Pb2SSe (P4/nmm)
functional: WC
computed smallest valence-to-conduction band gap at the same k-point: 0.314 eV
observed: PbS0.5Se0.5 (alloy, Fm-3m): band gap = 0.33 eV (300 K)

Bi2Sb2S3Te3 (Cm)
functional: HSE06@PBE
computed smallest valence-to-conduction band gap at the same k-point: 0.384 eV